Computed values

## δ-Cu₇In₃
r²SCAN results
ε_1 at 633 nm: -11
absorptive part ε_2 of the complex permittivity for 633 nm light: 26

## Ba₃Al₅ (P6₃/mmc)
r²SCAN results
ε_1 at 633 nm: 2.5
absorptive part ε_2 of the complex permittivity for 633 nm light: 20

## In₂NpO₆ (P4₂/mnm), Np-237 Moessbauer spectrometry
r²SCAN results
Np Mössbauer shift δ (w.r.t. NpAl₂): -61 mm/s

## Nb₆RhPt₅ (Immm)
r²SCAN results
N(E_F) with SOC: 0.54 per eV per atom
cohesive energy with SOC: 6.44 eV/atom

## ZrMnNi₆ (P4/mmm)
r²SCAN results
magnetization M: 0.7 μ_B/atom

## La₂Ru₂Al (Cmce)
r²SCAN results
ε_1 at 633 nm: 3.9
absorptive part ε_2 of the complex permittivity for 633 nm light: 28

## ZrNb₄Ir₅ (P4/mmm), Ir-193 Moessbauer spectrometry
r²SCAN results
⟨δ⟩ relative to Ir metal: 1.11 mm/s

## LaBiTe (Pnma)
r2SCAN+rVV10 results
modulus of elasticity in shear: 33.0 GPa
modulus of elasticity in tension: 82.7 GPa
Poisson coefficient: 0.25
ρ: 8.04 g/cm3
bulk modulus −V(∂P/∂V): 55.1 GPa
universal anisotropy factor A_U: 0.39

## Zr₆CrSi₂ (P6̄2m)
r²SCAN results
remark: With all its spins parallel, the crystal lies 6.9 meV per spin above this order in r2SCAN, which is far less than in the model. So its spins don't follow the model, and none of these values can be relied on
average spin moment per Cr atom including induced moments: 1.68 μ_B

## PuSeS (P21/c)
r²SCAN results
plasma frequency ω_p: 2.29 eV
root mean square (RMS) electron velocity on the Fermi surface: 2.37 ×10⁵ m/s
product of resistivity and mean free path: 37.4 ×10⁻¹⁶ Ω m²
smallest principal plasma frequency: 0.38 eV
maximum plasma frequency: 3.11 eV
ρ × λ (best axis): 22.9 ×10⁻¹⁶ Ω m²

## LaAl₂Ge₂ (I4/mmm)
r²SCAN results
calculated electronic band gap: 0.0 eV
experimental value: LaAl2Ge2 (P-3m1): band gap 0 eV (a metal, no gap)

## Au₇Zn (Fm3̄m)
r²SCAN results
minimum Au–Au interatomic distance: 2.90 Å
NN Au–Zn separation: 2.90 Å

## LaFeCo₃B (P6/mmm)
r²SCAN results
cell volume per atom: 13 A^3/atom

## MnGa₃ (Pnma)
r²SCAN results
logarithmic volume derivative of the magnetic moment: 1.68
bulk modulus −V(∂P/∂V): 64.5 GPa

## Sn₄AsTe₂S (P2/m)
r2SCAN+rVV10 results
remark: metallic, and in good metals electrons carry most of the heat
B/G ratio: 2.14
v_l: 3.79 km/s
transverse wave speed c_T: 2.03 km/s
average speed of sound: 2.27 km/s
Debye temp.: 225 K
minimum lattice thermal conductivity: 0.48 W m⁻¹ K⁻¹

## Y6AuIn5 (Cmmm)
r²SCAN results
per-atom electron population of the occupied In(5p) states: 2.3
band center ε_5p − E_F of occupied In states: -2.18 eV